DFT results

Calculations on Na3BiO4 [P2/c] with G0W0 with the Bethe-Salpeter equation (from r2SCAN) (remark: estimated for the indirect exciton, with the direct one at 2.68 eV) yield a calculated E_g^opt (G0W0+BSE) of 2.59 eV. Experimentally, it has a band gap of 2.61 eV (monoclinic, powder).